compound; symmetry; case; method; remark; result; measured
Ti4C3N; R-3m, rhombohedral; -; phonons alone in PBEsol, at 300 K; -; mean free path of electrons at 300 K 12.9 nm; -
Sc3MgRu2; P4/mmm, tetragonal; -; DFT-r2SCAN; -; "ratio of the second-greatest to the greatest of the three principal plasma energies 0.88; share of sunlight that a flat surface absorbs 44 %; transmittance of daylight through a film 10 nm thick 29 %; plasmonic quality −ε1/ε2 at 633 nm 0.00; reflectance at 633 nm 50 %; contrast of the reflectance between polarisations at 633 nm 2 points"; -
ZnMnCl4; R-3m, rhombohedral; -; r²SCAN+U+rVV10; -; "density 3.32 g/cm³; energy above competing phases 14 meV/atom"; -
Nd2Hf2O7 pyrochlore; -; temperature: 300, mass of: Nd, mass: 40.0; Boltzmann equation in the hybrid HSE06, with Nd's mass set to 40; -; mean width of the phonons, as a share of their frequency, at 300 K by the Boltzmann equation in HSE06, with one element's mass changed 11.64 %; -
Gd3ONSe2; C2/m, monoclinic; -; DFT-HSE06; -; calculated least direct gap 2.77 eV; -
Na4NiSb2O8; P21/c, monoclinic; -; r²SCAN+U; the magnetic order is undecided; "largest atomic moment 1.67 μB; magnetisation 0.10 T; lead of parallel spins over the best other order 0.0 meV per magnetic atom"; -
sulvanite Cu3NbTe4; -; -; an optimally tuned hybrid (PBE-based); -; "tuned share of exact exchange at short range 23.5 %; spread of the Wannier function that it's tuned on 3.32 Å²"; -
Sb2AsS2; C2/m, monoclinic; -; r²SCAN with independent particles and HSE06's gap; -; "spread of the onset of absorption between polarisations 0.76 eV; electronic permittivity by independent particles 17.28; limiting solar efficiency of a film 500 nm thick 7.1 %; absorption coefficient at 589 nm 20.32 per μm"; -
Ti4CO; I41md, tetragonal; -; DFT-r2SCAN; -; "width of the hyperbolic range of photon energy 0.00 eV; chroma C* 4; lightness L* 76.3; redness a* -1; yellowness b* 4; least plasma energy over polarisations 2.29 eV"; -
Lu2V2O7; P-1, triclinic; temperature: 300; r²SCAN+U; without scattering by spins; "lattice thermal conductivity in its best direction at 300 K by the Boltzmann equation in r2SCAN+U 7.07 W/(m K); mean lattice thermal conductivity with one isotope of each element at 300 K by the Boltzmann equation in r2SCAN+U 6.37 W/(m K); lattice thermal conductivity along a at 300 K by the Boltzmann equation in r2SCAN+U 6.27 W/(m K); lattice thermal conductivity along b at 300 K by the Boltzmann equation in r2SCAN+U 6.23 W/(m K); lattice thermal conductivity along c at 300 K by the Boltzmann equation in r2SCAN+U 6.11 W/(m K)"; -
Fe6Ti4O15; P-1, triclinic; -; r²SCAN+U; -; volume 10.5 Å³/atom; -
TiNbAlC(10-10) slab; P-3m1, trigonal; -; DFT-r2SCAN; -; surface energy 2.14 J/m2; -
SrCuScTe3; Cmcm, orthorhombic; -; DFT-HSE06; -; calculated band gap 0.97 eV; -
ZnTeO4; Pbcn, orthorhombic; -; DFT-r2SCAN; -; net magnetic moment 0.00 μB/atom; -
alpha′-Ga2S3; Cc, monoclinic; -; DFT-r2SCAN; -; "density 3.56 g/cm³; energy above competing phases -32 meV/atom; cohesive energy 3.72 eV/atom"; density = 3.7 g/cm³, cohesive energy = 3.92 eV per atom (heats of formation)
Cu2InSe3; Cc; -; r²SCANh; -; formation energy -0.47 eV/atom; -
CaLu2Te4; P2/m; -; r²SCAN+rVV10; -; bulk modulus 38 GPa; -
calcite-type CdCO3; -; -; optB86b-vdW; -; net magnetic moment 0.00 μB/atom; -
Sr3WN3(10-10) slab; P63/m, hexagonal; -; DFT-r2SCAN; -; work function 2.54 eV; -
Ce2CoSi2(10-1) slab; C2/m, monoclinic; -; DFT-r2SCAN; -; surface energy 1.13 J/m2; -
Y2MnS4; Cmc21, orthorhombic; -; DFT-r2SCAN; -; volume 21.6 Å³/atom; -
La2Hf2O7 pyrochlore; -; -; evGW0 from r²SCAN; -; least direct gap by evGW0 6.88 eV; -
Gd2O3; Ia-3; -; DFT-r2SCAN; -; volume 15.8 Å³/atom; volume = 15.70 Å³/atom (diffraction)
Sr2RhGe; R3m, rhombohedral; -; optB86b-vdW; -; "density 4.54 g/cm³; energy above competing phases 55 meV/atom; states at Fermi level 0.94 per eV per atom"; -
MnP-type PtGe; Pnma, orthorhombic; -; r²SCAN+rVV10; -; formation energy -0.47 eV/atom; formation enthalpy = -90.79 kJ/mol (direct synthesis calorimetry)
AgPS; Pnma, orthorhombic; temperature: 300; Boltzmann equation in PET-MAD, on a structure that the potential relaxed and DFT didn't; -; mean width of the phonons, as a share of their frequency, at 300 K by the Boltzmann equation in a learned potential 9.57 %; -
SiSe; Cmc21, orthorhombic; -; Boltzmann equation in the hybrid HSE06+D3; relaxed again to a b axis 7% shorter than its try's; "ratio of the best direction's lattice thermal conductivity to the worst's at 300 K by the Boltzmann equation in HSE06 10.42; share of the lattice thermal conductivity that is tunnelling between modes at 300 K by the Boltzmann equation in HSE06 0.47 %; mean width of the phonons, as a share of their frequency, at 300 K by the Boltzmann equation in HSE06 1.20 %; lattice thermal conductivity in its worst direction at 300 K by the Boltzmann equation in HSE06 1.67 W/(m K); mean lattice thermal conductivity in HSE06 at 300 K 11.1 W/(m K)"; -
BaTa2O6; P-31m; -; an optimally tuned hybrid (PBE-based); -; "tuned share of exact exchange at short range 25.4 %; spread of the Wannier function that it's tuned on 1.16 Å²"; -
NaHg12; Im-3, cubic; -; DFT-r2SCAN; -; volume 26.4 Å³/atom; -
Pr6MoO12; R-3, rhombohedral; -; DFT-r2SCAN; -; volume 15.6 Å³/atom; -
Mn5Al; Cmmm; (131) surface; DFT-r2SCAN; -; surface energy 1.62 J/m2; -
La2Ni3ZnSi4; P-4m2, tetragonal; -; DFT-r2SCAN; -; bulk modulus 123 GPa; -